Calculated properties

PBE gives tetragonal Rb3FeO4 (P-42c) a net magnetic moment μ of 0.0 μ_B/atom.
r²SCAN gives orthorhombic Zr8Ti (Pmma) a net magnetic moment μ of 0.0 μ_B/atom.
r²SCAN+rVV10 predicts that rhombohedral BaGe7P12 (R-3) has a net magnetic moment μ of 0.0 μ_B/atom.
r²SCAN+U gives monoclinic Y2NiCrO6 (P2_1/c) a net magnetic moment μ of 0.0 μ_B/atom.
r²SCAN+rVV10 predicts that ilmenite-type MnGeO3 (R-3) has a net magnetic moment μ of 0.0 μ_B/atom.
r²SCAN+rVV10 gives orthorhombic LiEuScTe3 (Cmcm) (remark: the magnetic order is undecided) a net magnetic moment μ of 1.2 μ_B/atom.
PBE predicts that CrNiAs (Pnma) has a net magnetic moment μ of 1.0 μ_B/atom. Experiment gives CrNiAs (P-62m) a net moment of 0.37 μB/atom (at 4.2 K, from magnetisation, by an Arrott plot, on a polycrystal).
PBEsol predicts that ScHf2TiN5 (Cm) has a net magnetic moment μ of 0.0 μ_B/atom.